With HSE06, we obtain for KReP$_2$ (P6$_3$/mmc) a calculated min. direct gap of 1.26 eV.
With r2SCAN+rVV10, we obtain for MgCrO$_4$ (Cmcm) a theoretical density of 3.28 g/cc, a formation energy with respect to competing phases of -100 meV per atom and a cohesion energy of 5.14 eV atom⁻¹.
Calculations on BaGa$_2$Ge$_2$O$_8$ (C2/c) with r2SCAN yield an electron density-of-states effective mass of 0.41 m_0, an electron effective mass in the lightest direction of 0.42 m_0, a heaviest principal electron mass of 0.43 m_0, an energy separation to the next conduction band at the CBM of 1.71 eV, a valence-band DOS effective mass of 17.98 m_0 and a minimum eigenvalue of the hole effective-mass tensor of 14.38 m_0.
With r2SCAN+rVV10, we obtain for Na$_2$AgRe$_3$O$_{12}$ (C2/c) a volume of 13.4 Å³/atom.
With r2SCAN+rVV10, we obtain for β-PtO$_2$ (Pnnm) a magnetization M of 0.00 Bohr magnetons per atom.
Calculations on LiCaP (Pnma) with HSE06+D3 yield a calculated min. direct gap of 1.82 eV, a theoretical density of 2.46 g/cc and a formation energy with respect to competing phases of -118 meV per atom.
Calculations on CaBeSi (I4$_1$md) with r2SCAN+rVV10 yield a theoretical density of 2.29 g/cc, a cohesion energy of 3.97 eV atom⁻¹ and an electronic DOS g(E$_F$) of 0.337 per eV per atom.
With r2SCAN+rVV10, we obtain for YBC (C2/m) a volume of 13.9 Å³/atom.
Calculations on BaSn$_3$ (P6$_3$/mmc) with r2SCAN yield an electrical resistivity due to phonon scattering at 300 K in the direction of highest conductivity, calculated with r²SCAN of 18.27 uOhm cm, a ρ$_{max}$/ρ$_{min}$ over crystal directions in r2SCAN of 6.17, an electron-phonon resistivity at 77 K in the Ziman approximation of 9.43 uOhm cm, a r2SCAN phonon-limited TCR at 300 K of 0.34 % per K, a Drude mean free time of electrons at 300 K from the r2SCAN functional of 4.3 fs and an intraband plasma energy at the r2SCAN level of 5.24 eV.
With r2SCAN, we obtain for LuNi2Si3 (I4/mmm) (remark: the magnetic order is undecided) a largest atomic magnetic moment of 0.36 μB, a μ_0M_s of 0.00 T, an abs(P(E$_F$)) of 0.0 % and a ferromagnetic stabilization energy relative to the lowest competing magnetic order of -0.6 meV per magnetic atom.
With HSE06, we obtain for KNaV$_2$O$_6$ (C2/c) a calculated band gap of 4.87 eV.
With HSE06, we obtain for CsCl-type RbI (Pm$\bar{3}$m) a calculated band gap of 4.56 eV. As measured, RbI (rocksalt, Fm-3m) has a band gap of 6.1 eV.
With r2SCAN, we obtain for Mg$_2$B$_{24}$C (P$\bar{4}$n2) a calculated min. direct gap of 2.83 eV.
With r2SCAN, we obtain for Mg2PtSb (F-43m) a heat of formation of -0.24 eV atom⁻¹.
Calculations on K3PtGe4 (Pmmn) with r2SCAN+rVV10 yield a heat of formation of -0.30 eV atom⁻¹.
With PBE, we obtain for KMg$_2$In$_4$ (Cmmm) a heat of formation of -0.09 eV atom⁻¹.
With r2SCAN, we obtain for La$_3$NiN (Pnma) a r.m.s. velocity on the Fermi surface of 2.37 10⁵ m/s.
With r2SCAN, we obtain for Pt$_4$ZnAlSi (P4/mmm) a heat of formation of -0.80 eV atom⁻¹.
With r2SCAN, we obtain for La$_3$GaBr$_3$ (Pm$\bar{3}$m) an electrical resistivity at 300 K of 35.2 uOhm cm.
Calculations on BaHoFe$_2$O$_5$ (P4/mmm) with PBEsol yield a theoretical density of 7.49 g/cc and an electronic DOS g(E$_F$) of 0.73 per eV per atom.
Calculations on ThRu$_3$C (Pm$\bar{3}$m) with r2SCAN yield a spectral width of the hyperbolic region of 0.00 eV, a C* (CIE L*C*h) of 3, a CIE 1976 lightness (L*) of 72, an a* value of 2, a CIELAB yellow-blue coordinate b* of -1 and a plasma energy (minimum over polarisation directions) of 4.79 eV.
With r2SCAN, we obtain for Th$_3$ScPb$_3$Bi (P3m1) a volume of 33.1 Å³/atom.
With r2SCAN+rVV10, we obtain for CsSiPTe (I-4) a heat of formation of -0.55 eV atom⁻¹.
Calculations on LiCu3Be2 (P4/mmm) with r2SCAN yield a magnetization M of 0.00 Bohr magnetons per atom.
With r2SCAN+rVV10, we obtain for BiSe (I4/mmm) a volume of 30.0 Å³/atom. As measured, BiSe (Fm-3m) has a volume of 26.87 Å³/atom (diffraction).
Calculations on La$_2$MgO$_4$ (Cmce) with r2SCAN+rVV10 yield a theoretical density of 6.39 g/cc, a formation energy with respect to competing phases of 27 meV per atom and a cohesion energy of 6.60 eV atom⁻¹.
With r2SCAN+rVV10 with independent particles and HSE06's gap, at long wavelengths, we obtain for SnSe (Cmc2$_1$) a long-wavelength birefringence in the independent-particle approximation of 0.363 and a static refractive index in the independent-particle approximation of 3.90. Experimentally, SnSe (orthorhombic distorted rock salt, Pnma) has a refractive index of 3.9 (300 K).
With HSE06, we obtain for Sc$_3$Ni$_2$PtBi$_3$ (I$\bar{4}$m2) a calculated band gap of 0.30 eV.
Calculations on MgRhCd (I4mm) with r2SCAN yield a magnetization M of 0.00 Bohr magnetons per atom.
Calculations on ordered InI$_{0.5}$Br$_{0.5}$ (Amm2) with r2SCAN+rVV10, averaged at 300 K yield an average effective mass of holes of 0.28 m_0.
Calculations on cubic pyrochlore Sc$_2$Ge$_2$O$_7$ with DD-r2SCANH with spin-orbit coupling yield a DD-r²SCANH direct–fundamental gap difference E$_g$,dir − E$_g$ of 0.11 eV.
With PBEsol, we obtain for AuGaTe$_2$ (I$\bar{4}$2d) a theoretical density of 7.34 g/cc and an electronic DOS g(E$_F$) of 0.00 per eV per atom.